Calculated properties

[DFT (LDA)] fcc copper: volume = 11.0 Å³ per atom [experiment: volume 11.81 Å³/atom (diffraction)]